Crystal & Space group & Case & Method & Average volume per atom [Å^3/atom] & experiment \\
\hline
thortveitite-type In$_2$Si$_2$O$_7$ & - & - & r²SCAN+D4 & 12.0 & volume = 11.89 Å³/atom (300 K, diffraction) \\
Cd$_4$HgSe$_5$ & I$\bar{4}$, #82 & - & DFT-PBEsol & 28.3 & - \\
Rh3Sn & I4/mmm & - & DFT-PBEsol & 14.9 & - \\
Cu$_4$Hg$_2$SiGeS$_8$ & Pm, #6 & - & hybrid DFT (HSE06) & 19.9 & - \\
NaAlI$_4$ & I$\bar{4}$, #82 & - & PET-OMAD-S+D3(BJ) (machine-learned potential) & 38.8 & NaAlI4 (Pnma): volume = 41.29 Å³/atom (diffraction) \\
InAl$_3$N$_2$As$_2$ & Cm, #8 & - & hybrid DFT (HSE06) & 16.7 & - \\
MoRh$_2$Zn & Pmmm, #47 & - & hybrid DFT (HSE06) & 14.0 & - \\
Al$_5$P$_2$As$_3$ & I$\bar{4}$m2, #119 & at p = 1.5 GPa & DFT (r2SCAN) & 21.5 & - \\
Y$_4$Si$_3$Ge & Cm, #8 & - & MACE-MPA-0 (machine-learned potential) & 22.1 & - \\
Al5AsSb4 & R3m & at 3 GPa & r²SCAN+D3(BJ) & 26.5 & - \\
Mg2SeTe & I-42d & at 1.5 GPa & DFT-PBEsol & 28.6 & - \\
Lu2AlSn3O6 & C2/m & - & hybrid DFT (HSE06) & 15.0 & - \\
Ga5AlP2As4 & R3 & +2.4% uniaxial strain along [1-100] & hybrid DFT (HSE06) & 22.4 & - \\
CsBrF$_2$ & C2/m, #12 & - & DFT-PBEsol & 30.8 & - \\
Ba$_2$Ga$_3$Si & P6/mmm, #191 & (11$\bar{2}$0) biaxial strain, ε = -2% & DFT (r2SCAN) & 26.9 & - \\
NbMoS$_3$Se & P3m1, #156 & +0.75% uniaxial strain parallel to [11$\bar{2}$0] & rVV10 & 20.0 & - \\